Simulation summary

Tl5VF8 (R-3m); PBE+U; net magnetic moment μ: 0.14 Bohr magnetons per atom
GeBiSb3Te7 (No. 156), -0.8% uniaxial strain along [1-100]; rev-vdW-DF2; a: 4.303 Å; cell length c: 23.74 Å; crystallographic density D_x: 6.684 g/cm^3; nearest-neighbor distance averaged over all atoms: 3.036 Å; minimum first-shell coordination distance d_min of Sb: 3.019 Å; longest center-to-vertex distance in the Sb coordination polyhedron: 3.197 Å
TiYO3 (No. 221), on the lattice of YAlO3; r2SCAN meta-GGA; electronic DOS in a window of about ±0.2 eV centered on the Fermi energy: 0.307 states/eV per atom
orthorhombic InS, at 1 GPa; SevenNet-0 (machine-learned potential); average volume per atom: 24.5 Å³/atom; vs experimental value: InS (Pnnm) at ambient pressure: volume = 23.29 Å³/atom (diffraction)
ZnFeSSe (No. 8), +2.4% biaxial strain in the (001) plane, other dimensions held; DFT (PBE) (remark: doubtful); electronic DOS in a window of about ±0.4 eV centered on the Fermi energy: 0.695 states/eV per atom
Al2In2ScYN6 (No. 156), -0.5% uniaxial strain along [0001]; DFT (PBEsol); average volume per atom: 11.2 Å³/atom
SbInNi2O6 (No. 146), +3% biaxial strain in the (0001) plane; DFT (PBEsol); net magnetic moment μ: 0.00 Bohr magnetons per atom
ZrTiPb2O6 (No. 99); DFT (PBEsol); crystallographic density D_x: 8.041 g/cm^3; nearest-neighbor distance averaged over all atoms: 2.067 Å; a: 3.994 Å; cell length c: 8.406 Å; average of the 6 shortest interatomic distances from the Zr site: 2.106 Å
cubic perovskite TiCaO3, started as Cmmm; TPSS (remark: doubtful: it includes the strain energy of another functional's geometry); formation energy from the elements: -3.16 eV per atom; vs experimental value: TiCaO3 (perovskite, Pnma): formation enthalpy = -1658.5 kJ/mol (298 K)
InScN2 (P3m1), at 12 GPa; MACE-MPA-0 (machine-learned potential); average volume per atom: 13.3 Å³/atom
MgPbSe2 (No. 156), at 2 GPa; HSE06@PBE; theoretical energy gap: 1.48 eV
rutile VO2 (No. 136), +2% uniaxial strain along [001]; DFT-LDA; average volume per atom: 9.4 Å³/atom; vs experimental value: unstrained VO2 (P42/mnm): volume = 9.77 Å³/atom (diffraction)
Hf2NiAgF11 (No. 12); PBE+U; a: 9.255 Å; lattice parameter b: 6.880 Å; cell length c: 7.757 Å; conventional-cell β: 115.5 deg
GaAs (No. 186), on the lattice of GaP; DFT (PBEsol) (remark: doubtful); static k value: 12.8; vs experimental value: unstrained GaAs (F-43m): static permittivity = 12.8 (300 K)
SiSn (Fmmm), -2.4% biaxial strain in the (010) plane; rSCAN; lowest zone-center optical phonon frequency (negative if imaginary): 76.67 cm-1
Ca3SiGe5 (No. 146), -0.8% biaxial strain in the (0001) plane; PBE+D3(BJ); average volume per atom: 22.5 Å³/atom
TiHfSr2O6 (No. 38), +1.5% biaxial strain in the (001) plane, other dimensions held; r2SCAN meta-GGA; effective mass of electrons: 2.85 m_0
TiHfSSe3 (No. 156), at 3 GPa; DFT-LDA; theoretical energy gap: 0.00 eV
Ca3GeS (No. 74), -4.5% uniaxial strain along [010]; r2SCAN meta-GGA; a: 7.309 Å; lattice parameter b: 10.26 Å; cell length c: 7.381 Å; crystallographic density D_x: 2.700 g/cm^3; nearest-neighbor distance averaged over all atoms: 2.748 Å; minimum first-shell coordination distance d_min of Ca: 2.700 Å
HfNBr, nanosheet; PET-OMat-S+D3(BJ) (machine-learned potential); lowest zone-center optical phonon frequency (negative if imaginary): 46.70 cm-1
AuO2 (No. 63); PBE+D3(BJ); crystallographic density D_x: 9.296 g/cm^3
Al2CuAg (No. 187), -1% biaxial strain in the (0001) plane; DFT (PBE); electronic DOS in a window of about ±0.2 eV centered on the Fermi energy: 0.235 states/eV per atom; average in-plane stress (tensile positive): -2.125 GPa
KTaS3 (Pm-3m); DFT (PBEsol); average volume per atom: 22.3 Å³/atom
CaNi2Cr2O8 (P1); r2SCAN meta-GGA; largest single-site spin moment (m_max): 1.650 Bohr magnetons